DFT results

| Compound | Space group | Case | expt. | Method | Remark | Volume per atom [A^3/atom] |
|---|---|---|---|---|---|---|
| monoclinic Ni$_{5}$V | C2/m, No. 12 | - | - | PET-OMat-S (machine-learned potential) | - | 11.0 |
| tetragonal C$_{2}$NbTi | P4/mmm, No. 123 | - | - | DFT (LDA) | - | 10.4 |
| rhombohedral Ni$_{2}$RhSc$_{4}$Zn | R-3m, No. 166 | - | - | DFT-HSE06 | - | 16.7 |
| tetragonal Au$_{2}$Nb$_{3}$ | I4/mmm, No. 139 | - | volume 17.34 Å³/atom (diffraction) | DFT-HSE06 | - | 17.5 |
| orthorhombic calcium scandate | Pnma, No. 62 | - | volume 12.20 Å³/atom (diffraction) | PET-OMat-S (machine-learned potential) | - | 12.0 |
| monoclinic strontium yttrium tantalate | P2$_{1}$/c, No. 14 | - | volume 14.04 Å³/atom (293 K, diffraction) | PET-OMat-S (machine-learned potential) | - | 14.4 |
| monoclinic cesium diuranate | C2/m, No. 12 | +2.25% biaxial strain in the (001) plane | - | DFT (LDA) | - | 19.0 |
| rhombohedral CuNiSrZn | R3m, No. 160 | - | - | HSE12s | - | 20.5 |
| trigonal CsRbSeTe | P3m1, No. 156 | - | - | DFT-r2SCAN | - | 46.6 |
| KNi2S2 | I4/mmm | - | volume 18.44 Å³/atom (diffraction) | SevenNet-l3i5 (machine-learned potential) | - | 18.5 |
| CdGa4P4Se | R3m | - | - | DFT-PBEsol | - | 21.4 |
| hexagonal AlC$_{6}$Si$_{5}$Ti$_{12}$ | P-62m, No. 189 | - | - | DFT-PBEsol | - | 12.7 |
| C8H7Cl4N2O2 | P21/m | - | volume 11.99 Å³/atom (100 K, diffraction) | DFT (LDA) | - | 10.8 |
| FeRh2Al | P4/mmm | spins parallel | - | DFT-PBEsol | - | 13.0 |
| CsCl-type IrGa | Pm-3m | - | volume 13.55 Å³/atom (diffraction) | optB88-vdW | - | 14.3 |
| monoclinic Ag$_{2}$BiF$_{8}$ | C2/m, No. 12 | - | - | r2SCAN+D3(BJ) | - | 15.0 |
| Hf6ScGaN | P3m1 | - | - | HISS | - | 19.6 |
| Sc2TiZnN | P4/mmm | -1.5% uniaxial strain along [001] | - | PET-OMat-S (machine-learned potential) | - | 15.8 |
| Hf3GeN | Cmcm | +1.6% biaxial strain in the (100) plane | - | DFT-r2SCAN | - | 16.3 |
| rhombohedral CrF$_{6}$Sr | R-3m, No. 166 | - | volume 12.52 Å³/atom (diffraction) | mBEEF | - | 12.9 |
| cubic nickel germanide | F-43m, No. 216 | - | NiGe (Pnma): volume 13.40 Å³/atom (diffraction) | MACE-MPA-0 (machine-learned potential) | - | 19.3 |
| TiFeNi2 | I4/mmm | - | - | WC | - | 11.5 |
| trigonal Sb$_{4}$TiZr$_{3}$ | P3m1, No. 156 | - | - | DFT-PBEsol | - | 23.3 |
| hexagonal AsAuSr | P-6m2, No. 187 | at 1 GPa | - | DFT-PBEsol | - | 23.8 |
| monoclinic AlGa$_{7}$N$_{8}$ | Cm, No. 8 | at 2 GPa | - | DFT-r2SCAN | - | 11.2 |
| cubic BaO$_{6}$RuScSr | F-43m, No. 216 | - | - | DFT-r2SCAN | not the ground state | 13.1 |
| cubic Ni$_{3}$Sb | Pm-3m, No. 221 | - | Ni3Sb (Pmmn): volume 13.02 Å³/atom (diffraction) | DFT-HSE06 | - | 12.5 |
| borazine (BH$_{2}$N) | - | - | volume 10.14 Å³/atom (diffraction) | HSE06+D3(BJ) | - | 9.4 |
| tetragonal AlBe$_{2}$CuTe$_{4}$ | I-42m, No. 121 | - | - | DFT (LDA) | - | 23.7 |
| cubic Laves phase Co$_{2}$Ti | - | - | volume 12.55 Å³/atom (diffraction) | EAM (force field) | - | 13.1 |
| monoclinic C$_{4}$MoW$_{2}$Zr | C2/m, No. 12 | - | - | MACE-MPA-0 (machine-learned potential) | - | 11.1 |
| tetragonal CoGa$_{3}$Ti$_{4}$ | P4/mmm, No. 123 | - | - | DFT-HSE06 | - | 14.8 |